Cs3NiCl5 (#140) by PBE => mean atomic volume 36.6 A^3/atom
Na3UN3 (#221) by PBE => mean atomic volume 14.2 A^3/atom
Si9H (#164) by PBE => mean atomic volume 20.3 A^3/atom
thorium diantimonide (#129) by r2SCAN => mean atomic volume 29.9 A^3/atom; vs observed: volume = 28.97 Å³/atom (diffraction)
HgPdF6 (#148) by r2SCAN => mean atomic volume 13.9 A^3/atom
ordered ScIn0.5Al0.5 (#225) by r2SCAN => mean atomic volume 20.8 A^3/atom
KNiCoTe2 (#119) by r²SCAN+rVV10 => mean atomic volume 23.7 A^3/atom
Mg2VB6 (P6/mmm) by PBE => mean atomic volume 8.8 A^3/atom
Th2Si (#140) by r2SCAN => mean atomic volume 27.3 A^3/atom
PbBi2S4 (#166) by r2SCAN => mean atomic volume 27.1 A^3/atom; vs observed: PbBi2S4 (Pnma): volume = 25.19 Å³/atom (diffraction)
Na2MnF4 (P4122) by r2SCAN => mean atomic volume 14.1 A^3/atom
CaAl3 (Pm-3m), no spin by r2SCAN => mean atomic volume 19.6 A^3/atom
RbLa(CO3)2 (Pmc21) by PBE => mean atomic volume 15.1 A^3/atom
BaPtSn3 (#107) by PBE => mean atomic volume 27.8 A^3/atom
AgHgTeCl (#129) by r²SCAN+rVV10 => mean atomic volume 30.4 A^3/atom
Sr2MnCd2As2O2 (#139) by r2SCAN => mean atomic volume 19.4 A^3/atom